Calculated properties

PBE run on Au1 C2 Cs1 N2 (space group R-3, no. 148) (remark: doubtful) finished: directionally averaged hole effective mass (harmonic mean) = 2.671 m₀
vdW-DF run on Mo3 S8 Ta1 (space group Imm2, no. 44), +0.5% uniaxial strain along [001] finished: total energy per atom referenced to zero strain = 0.259 meV/atom, uniaxial stress σ (positive in tension) = 0.819 GPa
revTPSS run on Pt (space group Fm-3m, no. 225) finished: density of states N(E) averaged over approximately EF ± 0.2 eV = 1.751 states/eV per atom, mean magnitude of the group velocity on the Fermi surface = 4.366 10⁵ m/s, Hill-averaged shear modulus GH = 63.30 GPa, polycrystalline Young's modulus (Hill) = 177.1 GPa, elastic stiffness coefficient c11 = 356.6 GPa, elastic stiffness coefficient c12 = 258.9 GPa [measured: shear modulus = 61 GPa (fcc, commercial purity), Young's modulus = 168 GPa (isotropic), C11 = 346.7 GPa (cubic, single crystal), C12 = 251 GPa (fcc)]
PBE+rVV10L run on Hf2TaS3Se3 (space group P3m1), -1.2% biaxial strain in the (0001) plane finished: density of states N(E) averaged over approximately EF ± 0.2 eV = 0.288 states/eV per atom
r2SCAN+D4 run on B2 La4 N5 (space group C2/m, no. 12) (remark: doubtful: it includes the strain energy of another functional's geometry) finished: heat of formation = -1.64 eV per atom
SevenNet-l3i5 (machine-learned potential) run on Hf3ZrTiN5 (space group Imm2), +0.75% biaxial strain in the (001) plane finished: mean atomic volume = 11.6 Å³/atom
PET-OMAD-S (machine-learned potential) run on rock salt ScS (space group Fm-3m, no. 225) finished: mean atomic volume = 17.0 Å³/atom [measured: volume = 17.23 Å³/atom (diffraction)]
PBE run on W2C (space group Pbcn), -2.4% biaxial strain in the (001) plane finished: longest C bond length in the first coordination shell = 2.126 angstrom, strain along the (001) plane normal = 2.125 %
PBE run on Ge1 Ni2 Pt2 Si3 (space group P4mm, no. 99) finished: heat of formation = -0.40 eV per atom
rVV10 run on S1 Se4 Sn4 Te3 (space group Pm, no. 6), on the lattice of Mo4SSe4Te3 finished: density of states N(E) averaged over approximately EF ± 0.4 eV = 0.365 states/eV per atom
PBEsol run on Ir1 O6 Pb2 Sr1 (space group Fm-3m, no. 225), at 6 GPa finished: density of states N(E) averaged over approximately EF ± 0.2 eV = 0.538 states/eV per atom
PBE run on Al9 Ba1 Fe2 (space group P6/mmm, no. 191) finished: net magnetic moment μ = 0.00 Bohr magnetons per atom